compound; symmetry; system; theory; result; lab value
tetragonal CsLuSn2O6; I-42m, tetragonal; -; SevenNet-l3i5 (machine-learned potential); average volume per atom 13.8 Å³/atom; -
rhombohedral MoSi7C8; R3m, rhombohedral; at 6 gigapascals; BLYP; D(E) averaged from about 0.4 eV below to about 0.4 eV above EF 0.141 states/eV per atom; -
trigonal LaLuO3; P3m1, trigonal; (0001) plane strained biaxially by -1.6%; PBE; computed band gap Eg 4.11 eV; LaLuO3 (Pnma): optical gap 5.6 eV (at an unstated temperature, on a single crystal)
monoclinic YScSi2O7; C2, monoclinic; -; HSE03; computed band gap Eg 6.39 eV; -